First-principles data

We ran GGA-PBE on RhCo in #166 (under 1.5 GPa) and found that its net magnetic moment μ is 1.07 μ_B/atom.
When Sr3Mn2O8 in R-3m (on the lattice of Ba3Mn2O8) is calculated with SCAN, the net magnetic moment μ is 0.31 μ_B/atom.
When a freestanding sheet of HfMoZr2Te8 is calculated with AM05, the net magnetic moment μ is 0.07 μ_B/atom.
We ran PBE+U on Cu2MnV3O8 in P31c and found that its net magnetic moment μ is 0.57 μ_B/atom.
We ran r2SCAN0+D4 on NaNdS2 in #166 (biaxially strained by +1% in the (0001) plane, cell otherwise fixed) and found that its net magnetic moment μ is 0.75 μ_B/atom.
When La2ScFeO6 in #148 is calculated with r²SCAN, the net magnetic moment μ is 0.50 μ_B/atom.
We ran PW91 on cubic perovskite BaRuO3 in #221 and found that its net magnetic moment μ is 0.40 μ_B/atom. When it is measured, the saturation moment per atom is 0.16 μB (3C cubic perovskite).
When PdNi2 in P-3m1 is calculated with GGA-PBE, the net magnetic moment μ is 0.56 μ_B/atom.
When Fe7Pd in Cmmm (+2% uniaxial strain along [100], other dimensions held) is calculated with GGA-PBE, the net magnetic moment μ is 2.20 μ_B/atom.
When a freestanding sheet of FeCoO4 is calculated with GGA-PBEsol, the net magnetic moment μ is 0.50 μ_B/atom.
We ran GGA-PBE on FeCoNi2 in #225 and found that its net magnetic moment μ is 1.47 μ_B/atom.
We ran r²SCAN on Na8Ag6Fe2O9 in #147 and found that its net magnetic moment μ is 0.00 μ_B/atom.
We ran PBE+U on Cr2MoO6 in Aea2 and found that its net magnetic moment μ is 0.67 μ_B/atom.
We ran TPSS on L10 PtFe in P4/mmm and found that its net magnetic moment μ is 0.00 μ_B/atom. Experiment gives it a net moment of 1.7 μB/atom.
We ran PBE+U on EuCrC3 in #51 and found that its net magnetic moment μ is 1.39 μ_B/atom.
When NaCoZr2Cl11 in #12 is calculated with GGA-PBEsol, the net magnetic moment μ is 0.20 μ_B/atom.
When HfMoO4 in #14 is calculated with GGA-PBEsol, the net magnetic moment μ is 0.33 μ_B/atom.
We ran HSE on normal spinel Fe2TiO4 and found that its net magnetic moment μ is 1.14 μ_B/atom. When it is measured, the saturation moment per atom is 0.0514 μB (spinel).
When GdRu12C6 in R-3m is calculated with PBE+U, the net magnetic moment μ is 0.37 μ_B/atom.
We ran LDA on BaMn2As2 in #139 and found that its net magnetic moment μ is 0.00 μ_B/atom.
We ran LDA on Ni in #227 (under 4.5 GPa) and found that its net magnetic moment μ is 0.35 μ_B/atom. Experimentally, Ni (Fm-3m) at ambient pressure has a saturation moment per atom of 0.616 μB.
When Pb2SbVO6 in #38 is calculated with GGA-PBEsol (remark: doubtful: the run may have ended in a false, metastable or unconverged electronic or spin state), the net magnetic moment μ is 0.16 μ_B/atom.
We ran GGA-PBEsol on LiMnS2 in #166 (remark: not the ground state) and found that its net magnetic moment μ is 1.00 μ_B/atom.
We ran revTPSS on Fe2CoNiB4 in Pm (+5.4% shear strain between [001] and [010]) and found that its net magnetic moment μ is 0.17 μ_B/atom.
When K2NiF4-type K2CoF4 is calculated with AM05, the net magnetic moment μ is 0.43 μ_B/atom.
When In2MnSnTe4 in I-42m is calculated with HSE, the net magnetic moment μ is 0.00 μ_B/atom.
When Ru3HgC in #221 is calculated with GGA-PBE, the net magnetic moment μ is 0.15 μ_B/atom.
When YCrO3 in Pnma (-1% biaxial strain in the (001) plane) is calculated with GGA-PBE (remark: not the ground state), the net magnetic moment μ is 0.60 μ_B/atom.
When CrZrCN in #160 (ε_biax = -1% in the (0001) plane) is calculated with r2SCAN+rVV10 (remark: not the ground state), the net magnetic moment μ is 0.68 μ_B/atom.
When Mn2PtPdNi4 in #47 is calculated with LDA, the net magnetic moment μ is 1.10 μ_B/atom.
When CrVO3 in #161 is calculated with GGA-PBEsol (remark: doubtful: two programs disagree under PBEsol), the net magnetic moment μ is 1.00 μ_B/atom.
When CrNbVN3 in #190 is calculated with revPBE, the net magnetic moment μ is 0.22 μ_B/atom.